## GdHf16V(CN2)9N18 in P3
r2SCAN results
cell volume per atom: 12 Å3/atom

## Ta2Si in I4/mcm, (2 1 1) surface
r2SCAN results
workfunction: 4.4 eV

## HfPd2Au in I4/mmm
r2SCAN results
cell volume per atom: 16 Å3/atom

## TaNi in Pmma, (1 0 0) surface
r2SCAN results
workfunction: 4.8 eV

## Zr2IrPd2Cd2 in I4/mmm
r2SCAN results
formation enthalpy: -0.6 eV atom⁻¹

## Mg6O5(O2) in P-3m1
r2SCAN results
bulk modulus K: 159 GPa

## LaPt4 in P6/mmm
r2SCAN results
formation enthalpy: -0.8 eV atom⁻¹

## Ti2Pt3AlGe3 in P3m1
r2SCAN results
shear modulus μ: 51 GPa
elastic modulus: 137 GPa

## Sc2Os3Al in P63/mmc
r2SCAN results
mean formation energy of a set of vacancies: 2.10 eV

## Ti2Si2O7 in C2/m
r2SCAN+U results
highest magnetic moment on any atom: 0.73 μ_B
net magnetization: 0.00 T
energy gain of the FM state over the most stable alternative spin configuration: -10 meV per magnetic atom

## BaCd4Al12S21 in Fmm2
r2SCAN results
bulk modulus K: 37 GPa

## Bi6Zr9Te16 in P-1
r2SCAN+rVV10 results
shear modulus μ: 11 GPa
elastic modulus: 29 GPa

## CeTh6ZrO16 in R-3m
r2SCAN results
high-frequency dielectric constant ε∞: 4.93
wavenumber of the lowest optical phonon at the Γ point: -112 cm⁻¹
maximum phonon frequency ω_max at Γ (with NAC): 647 cm⁻¹

## HgIn2(P2S6)2 in P2
r2SCAN+rVV10 results
crystal density: 3.62 g/cc
formation energy ΔEcp relative to the most competing phases: 6 meV atom⁻¹
cohesive energy: 3.44 eV atom⁻¹

## LiAlTiO4 in P4122, neutral oxygen monovacancy (VO), O-rich growth conditions
r2SCAN results
defect formation energy: 6.8 eV

## Nb2S in P63/mmc, (20-23) surface
r2SCAN+D4 results
remark: perhaps lowered by a distortion
surface energy γ: 1.7 J/m^2

## KNb2O5 in Cmcm
r2SCAN results
crystal density: 4.51 g/cc
formation energy ΔEcp relative to the most competing phases: 95 meV atom⁻¹
cohesive energy: 6.18 eV atom⁻¹
electronic DOS g(EF): 0.18 per eV per atom

## Na3PtAg2Sn3 in Cmc21, (1 0 1) surface
r2SCAN results
remark: perhaps lowered by a distortion
surface energy γ: 0.5 J/m^2

## RbKTa2Te2O12 in P312, neutral oxygen monovacancy (VO), O-rich growth conditions
HSE06 results
defect formation energy: 2.4 eV

## Ag2MgSiSe3S in Cm
HSE06 results
valence band complexity factor Nv*K* from HSE06: 1.9
smallest eigenvalue of the HSE06 hole effective mass tensor: 0.46 m₀
maximum effective mass of holes over all directions with the HSE06 hybrid functional: 5.56 m₀
HSE06 minimum direct VB1–VB2 splitting near the VBM: 0.13 eV
assured p-type complexity factor at the HSE06 level: 1.7
assured valence-band density of states effective mass at the HSE06 level: 1.39 m₀

## GdSb11As12Te36 in Cm
r2SCAN+rVV10 results
crystal density: 6.12 g/cc
formation energy ΔEcp relative to the most competing phases: 26 meV atom⁻¹
cohesive energy: 2.81 eV atom⁻¹

## Y3GaO6 in Cmc21
HSE06 results
calculated minimum direct band gap: 5.60 eV
crystal density: 5.44 g/cc
formation energy ΔEcp relative to the most competing phases: 6 meV atom⁻¹
lab value: band gap 5.49 eV (powder, UV-visible absorption)

## SrCa2N2 in C2/m, compare: mixture
RPBE against the same mixture relaxed again results
ΔE_RPBE vs. competing-phase mixture: 50 meV atom⁻¹

## K8Hg2In5VTe16 in I-4m2
HSE06 results
calculated VBM–CBM gap: 1.2 eV